Calculated properties

formula & symmetry & system & method & remark & theoretical band gap [eV] & observed \\
\hline
rhombohedral GaTe & R-3m & - & HSE06+D3 & - & 0.90 & GaTe (monoclinic layered, C2/m): band gap = 1.66 eV (photoluminescence) \\
monoclinic B$_{8}$P$_{2}$As$_{2}$BiSb$_{3}$ & Pm & - & DFT-HSE06 & - & 0.96 & - \\
Sc$_{2}$Ni$_{2}$Zn & - & (010) thin film, approximately 8 Å thick, indexed in the ordered unit cell, with Pt on the outermost Ni sites & HISS & - & 0.00 & - \\
trigonal Hf$_{2}$CN$_{4}$ & P-3m1 & (11-20)-oriented surface, 8.8 Å thick & DFT-HSE06 & - & 2.94 & - \\
tetragonal Ca$_{3}$Pd$_{2}$Ag & P4/mmm & - & DFT-HSE06 & - & 0.00 & - \\
cubic Rb$_{2}$ReCl$_{6}$ & Fm-3m & - & DFT-HSE06 & not the ground state & 2.93 & - \\
cubic Li$_{2}$O & Fm-3m & (110)-oriented surface, 8.1 Å thick & GW (G0W0 from PBE) & doubtful & 5.87 & bulk Li2O (Fm-3m): band gap = 8.0 eV \\
orthorhombic Zn$_{2}$CdTe$_{3}$ & Cmc2$_{1}$ & - & DFT-HSE06 & - & 1.93 & - \\
cubic Co$_{3}$Al & Fm-3m & (110)-oriented surface, 4.0 Å thick & DFT-HSE06 & - & 0.00 & - \\
RuPdO4 & Cmmm & (010) surface, 9.5 Å film & DFT-PBEsol & - & 0.00 & - \\
tetragonal Sc$_{5}$SiS$_{4}$ & I4/m & - & HSE12s & - & 0.00 & - \\
orthorhombic ordered Ta$_{0.5}$Nb$_{1.5}$Ru$_{3}$ & Amm2 & - & DFT-PBEsol & - & 0.00 & - \\